Calculated properties

compound; symmetry; theory; result; lab value
NaCoBeH6; P3m1; HSE06; calculated least direct gap 4.30 eV; -
Ba2GeTe4; P21/m; HSE06; calculated least direct gap 1.26 eV; -
Cs3NiH4F; P4/mmm; HSE06; calculated least direct gap 2.17 eV; -
La2GeI2; P-3m1; r2SCAN+D4; calculated least direct gap 0.63 eV; -
K2AgSbS3; Cm; HSE06; "calculated least direct gap 2.12 eV; density 3.18 g/cm³"; -
CsScSn2O6; P2/m; r2SCAN+rVV10; calculated least direct gap 3.04 eV; -
potassium niobium oxide; Pnma; PBEsol; calculated least direct gap 1.84 eV; -
Ga2Se2S; Imm2; HSE06; calculated least direct gap 2.48 eV; -
Ga2SnO4; Ama2; PBEsol; calculated least direct gap 3.01 eV; -
NaMnSb; Cmcm; HSE06; calculated least direct gap 1.55 eV; -
NaBiP2Se6; P2_1; HSE06; calculated least direct gap 2.50 eV; -
Li3CuS2; P-4m2; HSE06; "calculated least direct gap 3.38 eV; density 2.78 g/cm³; energy above competing phases 7 meV/atom"; -
NaMgP; Pnma; HSE06; calculated least direct gap 2.54 eV; -
KCl2F; R3m; HSE06; "calculated least direct gap 4.43 eV; density 1.83 g/cm³; energy above competing phases 37 meV/atom"; -
vanadium antimonate; I4_1/a; HSE06; calculated least direct gap 2.31 eV; -
sodium hydroxide; R3m; PBE0; "calculated least direct gap 5.73 eV; density 1.89 g/cm³"; NaOH (Cmcm): density 2.03 g/cm³
CuGaO2; Pna21; HSE06; calculated least direct gap 1.56 eV; band gap 1.47 eV (powder, diffuse reflectance absorption edge)
lithium chlorite; P4_2/ncm; HSE06; calculated least direct gap 4.39 eV; -
LiScZnP2; P3m1; HSE06; calculated least direct gap 1.82 eV; -
Ba3BiN; R3m; HSE06; calculated least direct gap 0.95 eV; -
Li2MgSnS4; I-4; HSE06; calculated least direct gap 3.62 eV; -
LaAuOF2; Pnma; HSE06; calculated least direct gap 4.10 eV; -
RbPN2; Fd-3m; HSE06; calculated least direct gap 4.33 eV; -
magnesium thiogallate; R-3m; HSE06; calculated least direct gap 2.29 eV; -
SrSnN2; I-42d; HSE06; calculated least direct gap 2.18 eV; -
Ac(CN2)Cl; P2_1/m; HSE06; calculated least direct gap 5.41 eV; -
half-Heusler TiCoAs; -; HSE06; calculated least direct gap 2.70 eV; -
(NO2)BrF4; C2/m; HSE06; calculated least direct gap 3.50 eV; -
LiRhF4; Cmmm; HSE06; calculated least direct gap 3.84 eV; -
AgGe2P3; Cc; HSE06; calculated least direct gap 0.64 eV; -
Bi2Te3; C2/m; HSE06; calculated least direct gap 1.17 eV; Bi2Te3 (R-3m): smallest direct gap 0.18 eV
HfTe4Cl6; P-1; HSE06; calculated least direct gap 1.55 eV; -